First-principles data

When L10 PdPt is calculated with DFT (r2SCAN), the V/N is 15 Å^3/atom.
When ordered BaZr0.5Ti0.5O3 [P4mm] is calculated with vdW-DF-C09, the V/N is 14 Å^3/atom.
When Sc2O3 (Ia-3) is measured, the volume is 11.92 Å³/atom (diffraction). We ran SevenNet-0 (machine-learned potential) on A-type Sc2O3 and found that its V/N is 11 Å^3/atom.
When MgCo6Ge6 (P6/mmm) is measured, the volume is 13.27 Å³/atom (diffraction). When the magnesium cobalt germanide MgCo6Ge6 [P6/mmm] is calculated with DFT (r2SCAN), the V/N is 13 Å^3/atom.
When TaOs2Al [Fm-3m] is calculated with PET-OMAD-S (machine-learned potential), the V/N is 15 Å^3/atom.
In experiments on CdS (P63mc), the volume is 25.12 Å³/atom (diffraction). We ran DFT (r2SCAN) on hexagonal CdS and found that its V/N is 25 Å^3/atom.
When SiO2 (C2221) is measured, the volume is 15.08 Å³/atom (diffraction). When orthorhombic tridymite (SiO2) [C222_1] is calculated with DFT-PBE, the V/N is 16 Å^3/atom.
When ordered AgAl0.5Ga0.5O2 [P2/m] is calculated with WC, the V/N is 12 Å^3/atom.
When the indium aluminum oxide InAlO3 [Imma] is calculated with DFT-PBE, the V/N is 10 Å^3/atom.
When In4AlGaP3As3 [Cm] is calculated with TPSS, the V/N is 26 Å^3/atom.
When ordered CdTe0.25Se0.5S0.25 [P-42m] is calculated with DFT (r2SCAN), the V/N is 29 Å^3/atom.
As measured, AgInO2 (R-3m) has a volume of 14.63 Å³/atom (diffraction). We ran DFT-PBEsol on delafossite AgInO2 [R-3m] and found that its V/N is 15 Å^3/atom.